Calculated properties

Calculations on C<sub>7</sub>H<sub>8</sub>Se (P2<sub>1</sub>, monoclinic) (P = 2 GPa) with HSE06+D3(BJ) yield a cell volume per atom of 9.2 Å^3/atom. Calculations on PdTe (palladium monotelluride) (Fm-3m, cubic) with hybrid DFT (HSE06) yield a cell volume per atom of 21.2 Å^3/atom. In experiments on PdTe (P63/mmc), the volume is 21.17 Å³/atom (diffraction). Calculations on the titanium selenide TiSe<sub>5</sub> (Cmcm, orthorhombic) (P = 0.5 GPa) with rev-vdW-DF2 yield a cell volume per atom of 23.8 Å^3/atom. Calculations on the lead mercury selenide Pb<sub>3</sub>HgSe<sub>4</sub> (P1, triclinic) with GFN1-xTB (tight binding) (remark: doubtful) yield a cell volume per atom of 25.4 Å^3/atom.